Simulation summary

orthorhombic La3Sn5 in Cmcm | PBE | mean atomic volume 29.5 Å³/atom
orthorhombic germanium monosulfide | r²SCAN+rVV10 | theoretical energy gap 1.29 eV; vs experiment: band gap = 1.69 eV (orthorhombic layered alpha-GeS, 0 K, optical absorption)
trigonal Cr2CF2 in P-3m1 | r²SCAN+rVV10 | largest site-resolved magnetic moment 2.46 μ_B | magnetic polarization J 0.00 T | energy gain of the FM state over the most stable alternative spin configuration -314.8 meV per magnetic atom
Mg5SiSb2 in I-4m2 | r²SCAN+rVV10 | magnetization M 0.00 Bohr magnetons per atom
tetragonal gold(III) fluoride in I4/mcm | r²SCAN+rVV10 | formation energy from the elements -1.02 eV per atom; vs experiment: AuF3 (hexagonal, P6122): formation enthalpy = -0.943 eV/atom
cubic Ra2CdH6 in Fm-3m | HSE06 | theoretical energy gap 2.67 eV
Cs2NaScAs2 in Ibam | PBE | ρ_calc 3.89 g/cm^3 | ΔE vs. competing phases -77 meV per atom | cohesive energy E_c 2.85 eV per atom
orthorhombic Hf3Ga2 in Cmmm | r²SCAN | mean atomic volume 19.3 Å³/atom